Simulation summary

Within LDA, Ga-site Ge in a sheet of ordered In₀.₅Ga₀.₅Te (x_Ge = 25%) (remark: doubtful) is found to have a work function of 4.53 eV.
The (100) facet of NaFeAs [No. 129] (9.8 Å thick layer) was studied in PBE (remark: doubtful), where its surface energy equals 0.99 J/m2.
Within PBE, BVS₄ [No. 82] (remark: doubtful: it includes the strain energy of another functional's geometry) is found to have a formation energy of -0.41 eV/atom.
In substituting for Au in B2 AuZn [Pm-3m] (12.5% In) was studied in PBE, where its density of states within about 0.4 eV of the Fermi level equals 0.260 states/eV per atom.
Hg₃Zn₂CdS₃Se₃ [No. 157] was studied in PBEsol, where its volume equals 24.7 Å³/atom.
Cd4Zn2Te3S3 [C2] was studied in PBEsol, where its longitudinal speed of sound in a polycrystal equals 3.777 km/s, its transverse speed of sound in a polycrystal equals 1.840 km/s and its elastic Debye temperature equals 205.1 K.
O-site P (1-fold site) in MgV₂O₆ [No. 38] (1 out of 24) was studied in r²SCAN, where its net spin moment of the cell equals 1 μB and its largest spin moment on one atom equals 0.343 μB.
Within PBEsol, the (101) facet of Bi₂O₂Se [No. 139] (11.1 Å thick layer) is found to have a surface energy of 0.49 J/m2.
A neutral Sb vacancy in Cu4SbAs [P4mm] (24-atom cell) was studied in PW91, where its density of states within about 0.4 eV of the Fermi level equals 0.343 states/eV per atom.
Within SevenNet-l3i5 (machine-learned potential), the (110) surface of B2 PtAl [Pm-3m] (17.3 Å film) is found to have a surface energy of 0.83 J/m2.
Within AM05, the (112̄0) facet of CaMgTe₂ [No. 156] (9.5 Å thick layer) is found to have an electron affinity of 2.81 eV.
Within PBE0@PBE, a 2D slab of BiSbSe₂Te [No. 12] (1L) is found to have a calculated band gap of 1.98 eV. When bulk BiSbSe2Te (alloy, R-3m) is measured, the band gap is 0.16 eV (300 K, onset of infrared transmittance).
Within HSE06, a 2D slab of As₂Se₃ [No. 166] (2L) is found to have an ionization energy of 5.37 eV.
The (112̄0) facet of TiCuAl [No. 156] (6.9 Å thick layer) was studied in PBE, where its surface energy equals 1.39 J/m2.
Pd-site Au in Pt₃PdSi₂ [No. 21] (1 out of 4) was studied in PET-OMat-S (machine-learned potential), where its substitution energy equals 1.22 eV.
Within MACE-MPA-0 (machine-learned potential), a neutral Te vacancy (next to 1 Cd and 3 Zn) in ordered Cd₀.₅Zn₀.₅Te [No. 156] (relative to the pure elements, supercell of 36 atoms) is found to have a formation energy of 2.70 eV.
Within PBEsol, a (001) slab of AgCl (approximately 11 Å thick) is found to have an electron affinity of 4.50 eV.
S-site F (site 3 of 3) in ordered W₀.₂₅Mo₀.₇₅S₀.₇₅Te₁.₂₅ [No. 1] (1 out of 6) was studied in r2SCAN+rVV10, where its lattice constant a equals 3.410 Å, its lattice constant b equals 5.834 Å, its lattice constant c equals 13.96 Å, its mean distance from the doped site to its 3 nearest neighbours equals 2.367 Å and its change in volume per atom equals -0.553 %.
Within PET-OMAD-S (machine-learned potential), InAlNSb [No. 156] is found to have a formation energy of -0.01 eV/atom.
Within PET-OMAD-S (machine-learned potential), β-AlH₃ is found to have a formation energy of -0.02 eV/atom. In the lab, it shows a formation enthalpy of -0.02073 eV/atom (powder, DSC).
Within PBEsol, the (100) facet of LaAuAl₃ [No. 107] (6.5 Å thick layer) is found to have a work function of 3.97 eV.
Within r²SCAN, Al-site Ga in VCr₂AlO₆ [No. 146] (1 out of 4) (remark: not the ground state) is found to have a net spin moment of the cell of 32 μB and a largest spin moment on one atom of 2.457 μB.
Within PW91, N substituting for O (site 2 of 3) in SrLaAlO4 [I4mm] (1 in 20) (remark: doubtful: it includes the strain energy of another functional's geometry) is found to have a substitution energy of 5.69 eV.
A 2D slab of GeSb₂Te₄ [No. 160] (1L) was studied in rVV10 (remark: doubtful), where its electron affinity equals 4.29 eV.
A neutral S vacancy in a sheet of Ga₆Te₃SeS₂ (36 atoms per supercell) was studied in HSE06, where its calculated widest gap near the Fermi level equals 1.123 eV and its calculated gap between filled and empty levels equals 1.123 eV.
Within r²SCAN, Sn₂PtS₃Se₃ [No. 8] is found to have a hole mass (harmonic mean over directions) of 0.664 m_e.
Within r²SCAN, Zn substituting for Al in MgAu2Al [P63/mmc] (1 in 8) is found to have a density of states within about 0.4 eV of the Fermi level of 0.212 states/eV per atom.
Within HSE06, brookite TiO₂ is found to have a calculated band gap of 3.81 eV. When it is measured, the band gap is 3.3 eV (brookite, approximate value).
Within PBE, B₂NP [No. 8] is found to have a lattice constant a of 10.10 Å, a lattice constant b of 5.809 Å and a lattice constant c of 5.926 Å.
Within PBEsol, the (0001) facet of In₃Sr [No. 194] (7.5 Å thick layer) is found to have a work function of 3.10 eV.
A neutral N vacancy in nitratine (NaNO₃) [No. 167] (30 atoms per supercell) was studied in RPBE, where its calculated widest gap near the Fermi level equals 1.245 eV and its calculated gap between filled and empty levels equals 1.245 eV.
The (112̄0) facet of NiTeSe [No. 156] (3.7 Å thick layer) was studied in WC (remark: doubtful: the result may owe much to the strain of another method's geometry), where its electron affinity equals 4.62 eV.